Computed values

compound, symmetry, system, functional, remark, result, measured
O1-NiO2, -, +2.25% shear deformation between [11-20] and [1-100], HSE06+D3, -, calculated smallest direct gap 2.806 eV; energy relative to the unstrained cell 2.523 meV/atom; shear stress 3.541 GPa, -
LuGa2Al4P7, Imm2, at 2 GPa, MN15, -, calculated smallest direct gap 3.286 eV, -
PtHf3S6Se2, C2/m, -, PBE0, -, calculated smallest direct gap 2.131 eV, -
LiAgAl2Se4, I-4, on the lattice of LiAgGa2Se4, r2SCAN+D3(BJ), -, calculated smallest direct gap 2.751 eV, -
CF4, Fdd2, -, DD-PBE0, -, calculated smallest direct gap 16.96 eV, -
Al2SrO4, P21, -, RS-DDH, -, calculated smallest direct gap 7.602 eV, optical gap 6.5 eV (onset of fundamental absorption in VUV spectra)
InKS2, Pna21, "+2% equibiaxial strain in (100), other strain components zero", HSE06, -, calculated smallest direct gap 3.004 eV, -
HgPbBaO2Cl2, Cm, constrained to the BaPbHgO2Br2 lattice, GW (G0W0 from r2SCAN), -, calculated smallest direct gap 4.484 eV, -
BiAsSe3, R3m, -, r2SCAN+D4, -, calculated smallest direct gap 0.614 eV, -
chalcopyrite-type ZnGeP2, -, [110] axis strained uniaxially by +2%, HSE06, -, "calculated smallest direct gap 1.919 eV; energy relative to the unstrained cell 3.301 meV/atom; uniaxial stress, positive in tension 2.609 GPa", "unstrained ZnGeP2 (chalcopyrite, I-42d): smallest direct gap 2.37 eV (300 K, A transition, pseudodirect material)"
ordered GeSe0.5Te0.5, Pmn21, ε_biax = +1.2% in the (010) plane, evGW0@r2SCAN, -, calculated smallest direct gap 1.105 eV, -
WHfO5, C2/m, -, PBEsol, -, calculated smallest direct gap 2.064 eV, -
C10H12P2, P-1, -, B1WC, -, calculated smallest direct gap 3.690 eV, -
C12H8AgN5O3, C2, -, DD-r2SCANH, -, calculated smallest direct gap 4.974 eV, -
K2CuAgHf2Se6, Amm2, -, r2SCAN, -, calculated smallest direct gap 0.725 eV, -
CdPb4S3Se2, R3m, "+1.5% equibiaxial strain in (11-20), other strain components zero", HSE06, -, "calculated smallest direct gap 1.252 eV; energy relative to the unstrained cell 3.286 meV/atom; mean in-plane stress, positive in tension 1.031 GPa", -
Cd3MgSSe3, P3m1, ε_biax = -3% in the (0001) plane, r2SCANh, -, calculated smallest direct gap 1.990 eV, -
Y4SiO8, C2/m, -, HSE06, -, calculated smallest direct gap 5.217 eV, -
Al7AsSb6, I-4m2, -, CAM-B3LYP, "doubtful: the k-mesh, or the interpolation on it, may be too coarse", calculated smallest direct gap 5.962 eV, -
KBe4As2P, C2/m, -, HSE06, -, calculated smallest direct gap 1.649 eV, -
AlAsSSe3, P1, -, HISS, -, calculated smallest direct gap 2.646 eV, -
ZrCu2Tl2Se4, C2/m, -, HSE06, -, calculated smallest direct gap 0.941 eV, -
ordered Sn0.5Ge0.5Se, Pmn21, [100] axis strained uniaxially by +0.5%, GW (G0W0 from PBEsol), -, calculated smallest direct gap 1.201 eV, -
Hg3BeS4, P-43m, -, HSEsol, -, calculated smallest direct gap 1.503 eV; hole mass (harmonic mean over directions) 0.834 m_e, -
ZnAgSbO4, I-4, -, HSE06, -, calculated smallest direct gap 2.368 eV, -
wurtzite-derived Zn2PN3, -, "uniaxial ε_[100] = +2.4%, ε_⊥ = 0", HSE06, -, "calculated smallest direct gap 4.851 eV; energy relative to the unstrained cell 6.371 meV/atom; uniaxial stress, positive in tension 7.976 GPa", -
K2Au2TiTe4, C222, -, HSE06, -, calculated smallest direct gap 1.302 eV; median energy of the optical transitions 3.901 eV, -
brownmillerite Sr2In2O5, Ima2, -0.8% biaxial strain in the (100) plane, PBEsol, -, calculated smallest direct gap 0.938 eV, -
Mg3Cd5S7Te, Cm, -, HSE06, -, calculated smallest direct gap 2.379 eV, -
Be4ZnSeTe4, Imm2, -, HSE06, -, calculated smallest direct gap 2.479 eV, -
Ba5Bi2OTe, P4/mmm, -, M06-SX, -, calculated smallest direct gap 0.913 eV, -
C6H10O6, C2, pressure: 4 GPa, evGW0@r2SCAN, -, calculated smallest direct gap 8.129 eV, -